* Ca3Sn2PbTe6 (C2/m, #12), +0.5% biaxial strain parallel to (001): PET-OMAD-S (machine-learned potential) (remark: without LO-TO splitting) top optical phonon 164 cm-1
* InAl3PAs3 (Pmm2, #25), uniaxially strained by -3% along [010]: r2SCAN+D3(BJ)-ATM (remark: without LO-TO splitting) top optical phonon 436 cm-1
* Ga2Al2PAs3 (Fmm2), +1.5% biaxial strain in the (001) plane: PBEsol (remark: without LO-TO splitting) top optical phonon 404 cm-1
* CuAgSb (P4/nmm, #129): PET-OMat-S (machine-learned potential) (remark: without LO-TO splitting) top optical phonon 176 cm-1
* HgCdSe2 (Cm, #8), pressure: 4 GPa: PBEsol (remark: without LO-TO splitting) top optical phonon 208 cm-1
* K2CaIBr3 (Cm), +3% uniaxial strain along [010], other dimensions held: PBEsol (remark: without LO-TO splitting) top optical phonon 198 cm-1
* CdMgS2 (Pmn21, #31): PBEsol (remark: without LO-TO splitting) top optical phonon 347 cm-1
* Y4AsBiSb2 (Cmmm, #65), -1.2% biaxial strain parallel to (001): r²SCAN (remark: without LO-TO splitting) top optical phonon 195 cm-1
* SrOCl (C2/m): HSE06+D3 (remark: without LO-TO splitting) top optical phonon 907 cm-1
* GeSb2Se2Te2 (R-3m, #166), +2% biaxial strain parallel to (10-10): PBEsol (remark: without LO-TO splitting) top optical phonon 173 cm-1
* RbMgSbCl6 (P312, #149): PET-OMat-S (machine-learned potential) (remark: without LO-TO splitting) top optical phonon 281 cm-1
* potassium silanide (P21/m, #11): PBEsol (remark: without LO-TO splitting) top optical phonon 1851 cm-1
* AlBAs2 (P-4m2, #115), +0.75% biaxial strain parallel to (001): r²SCAN (remark: without LO-TO splitting) top optical phonon 623 cm-1
* ScRhNiIn (F-43m, #216): PET-OMat-S (machine-learned potential) (remark: without LO-TO splitting) top optical phonon 227 cm-1
* Ge2MgSe2Te (Immm): SevenNet-0 (machine-learned potential) (remark: without LO-TO splitting) top optical phonon 202 cm-1
* InLa2 (Cmcm, #63): PET-MAD-S 1.6 (machine-learned potential) (remark: doubtful: it relaxed to a cell whose proportions differ from the given one's by over 8%; without LO-TO splitting) top optical phonon 118 cm-1
* Zr8Fe3Ge (P422, #89): PET-OMat-S (machine-learned potential) (remark: doubtful: it relaxed to a cell whose proportions differ from the given one's by over 8%; without LO-TO splitting) top optical phonon 248 cm-1
* bismuth sulfobromide (P3m1, #156): r2SCAN+D3(BJ) (remark: without LO-TO splitting) top optical phonon 258 cm-1; vs experimental value: BiSBr (Pnma): highest zone-centre phonon 287 cm⁻¹ (at room temperature, by Raman spectroscopy, on crystals)
* MnOsAl (P4/nmm, #129), uniaxially strained by -2% along [100]: r²SCAN (remark: without LO-TO splitting) top optical phonon 392 cm-1
* PdInNiSn2 (P3m1, #156), lattice parameters set to PdAuNiSn2 values: PBEsol (remark: without LO-TO splitting) top optical phonon 195 cm-1
* PbSnSSe (R3m, #160), pressure: 1.5 GPa: PET-OMAD-S (machine-learned potential) (remark: without LO-TO splitting) top optical phonon 220 cm-1
* Pb5SnTe6 (C2/m): rev-vdW-DF2 (remark: without LO-TO splitting) top optical phonon 101 cm-1
* chlorine (Cmce, #64), pressure: 8 GPa: optB86b-vdW (remark: without LO-TO splitting) top optical phonon 447 cm-1; vs experimental value: Cl (Cmce) at ambient pressure: highest zone-centre phonon 539 cm⁻¹ (Raman spectroscopy)
* TiAl3-type Pd3In, +2% biaxial strain parallel to (110): SOGGA (remark: without LO-TO splitting) top optical phonon 202 cm-1
* BeCu2GeTe4 (I-42m), on the lattice of BeCu2SiTe4: r²SCAN (remark: without LO-TO splitting) top optical phonon 471 cm-1
* MgLu2IrO6 (R-3, #148), lattice parameters set to MgLu2CoO6 values: SevenNet-l3i5 (machine-learned potential) (remark: without LO-TO splitting) top optical phonon 769 cm-1
* Hf3BN2 (Immm, #71), -2.25% (001) biaxial strain, out-of-plane dimension fixed: CHGNet 0.3.0 (machine-learned potential) (remark: without LO-TO splitting) top optical phonon 549 cm-1
* Cr2CoAl3 (P4/mmm, #123): r²SCAN (remark: not the ground state; without LO-TO splitting) top optical phonon 382 cm-1
* ScC3O6H3 (R3m, #160): r²SCAN (remark: without LO-TO splitting) top optical phonon 3106 cm-1
* Ca2Au2AsP (P3m1), +5.4% shear strain between [0001] and [11-20]: PBEsol (remark: without LO-TO splitting) top optical phonon 228 cm-1
* YLu3Sb2Se2 (Cm, #8), lattice parameters set to YLu3Sb2Te2 values: SevenNet-0 (machine-learned potential) (remark: without LO-TO splitting) top optical phonon 133 cm-1
* IrPtGe (F-43m, #216): HSE06 (remark: without LO-TO splitting) top optical phonon 247 cm-1